Hg2Mg3Se4Te [Imm2] by MACE-MPA-0 (machine-learned potential) -> bulk modulus 40 GPa
intermetallic Cr4Al23 [P63/mmc] by r2SCAN+rVV10 -> average volume per atom 15.1 Å^3/atom
Zn2SiO4-V [Imma], -1.5% biaxial strain in the (001) plane by rigid-ion Morse (force field) -> average volume per atom 9.4 Å^3/atom [measured: unstrained Zn2SiO4 (Imma): volume = 9.90 Å³/atom (diffraction)]
AgInSe2 (silver indium selenide) [Imma] by DFT (r2SCAN) -> crystallographic density Dx 7.031 g/cm3, average nearest-neighbor distance 2.791 Å, cell parameter a 7.939 Å, lattice parameter b 11.30 Å, c lattice constant 8.014 Å [measured: AgInSe2 (chalcopyrite, I-42d): density = 5.81 g/cm³ (X-ray)]
MgGeO3 (magnesium metagermanate) [P21/m], under uniaxial strain of -3% in the [010] direction by DFT (r2SCAN) -> electron band mass 0.39 m_0
intermetallic Sc5PdGa4 [P4/mmm] by DFT (r2SCAN) -> c33 108.6 GPa, c44 65.14 GPa, VRH Poisson's ratio 0.312, polycrystalline longitudinal elastic wave velocity vl 5.049 km s⁻¹, vt (polycrystal) 2.637 km s⁻¹, θD from the mean sound velocity 331.9 K
Fe7Co2 [P-3m1] by PET-OMat-S (machine-learned potential) (remark: without LO-TO splitting) -> highest optical phonon frequency at Γ 280 cm⁻¹
barium gadolinium selenide BaGd2Se3 [C2/m] by DFT (r2SCAN) -> density of states N(E) averaged over approximately EF ± 0.4 eV 0.562 states/eV per atom, largest single-site spin moment (m_max) 7.121 μ_B
CClN [P4/nmm] by DFT (LDA) -> lowest q = 0 optical phonon frequency ν_opt (minus sign if imaginary) 85.37 cm⁻¹
C13H6Te12 [P-1] by TM (remark: doubtful: it includes the strain energy of another functional's geometry) -> E_f 0.53 eV atom⁻¹
Ti3Au3Zn3Al2Ga [P-1], P-1 ordering, 44% unlike pairs by BEEF-vdW (remark: doubtful: it includes the strain energy of another functional's geometry) -> E_f -0.32 eV atom⁻¹
β-MoGe2 [I4/mmm], -0.8% uniaxial strain along [110] by DFT (r2SCAN) -> average volume per atom 15.0 Å^3/atom [measured: unstrained MoGe2 (Pnma): volume = 15.65 Å³/atom (diffraction)]